{"compound": "Hf2Zr3S10", "space_group": "C2/m", "method": "PBE", "mean atomic volume [Å^3/atom]": 20}
{"compound": "BaSb2O6", "space_group": "P-31m", "method": "LDA", "mean atomic volume [Å^3/atom]": 16, "expt.": "volume 15.59 Å³/atom (294 K, diffraction)"}
{"compound": "barium calcium tungstate", "space_group": "I4/m", "system": "(110) biaxial strain, ε = -3%", "method": "vdW-DF", "mean atomic volume [Å^3/atom]": 15, "expt.": "unstrained Ba2CaWO6 (I4/m): volume 14.76 Å³/atom (diffraction)"}
{"compound": "AuGaO2", "space_group": "P4mm", "method": "rev-vdW-DF2", "mean atomic volume [Å^3/atom]": 14}
{"compound": "GeSb2S4", "space_group": "R3m", "system": "+1.5% biaxial strain in the (0001) plane", "method": "LDA", "mean atomic volume [Å^3/atom]": 22}
{"compound": "LiCd", "space_group": "P-6m2", "method": "PET-OMat-S (machine-learned potential)", "mean atomic volume [Å^3/atom]": 20}
{"compound": "silica", "space_group": "I4_1/amd", "method": "rev-vdW-DF2", "mean atomic volume [Å^3/atom]": 9, "expt.": "SiO2 (P3121): volume 12.62 Å³/atom (diffraction)"}
{"compound": "1T-SnSSe", "system": "(0001) biaxial strain, ε = +0.5%", "method": "PBE+D3(BJ)", "mean atomic volume [Å^3/atom]": 24}
{"compound": "In2GeSiO7", "space_group": "Cm", "method": "LDA", "mean atomic volume [Å^3/atom]": 12}
{"compound": "KYZr2O6", "space_group": "Amm2", "method": "r²SCAN", "mean atomic volume [Å^3/atom]": 14}
{"compound": "RbKNb2O6", "space_group": "P4/mmm", "method": "r²SCAN", "mean atomic volume [Å^3/atom]": 13}
{"compound": "NaAs", "space_group": "P2_12_12_1", "method": "PBEsol", "mean atomic volume [Å^3/atom]": 24}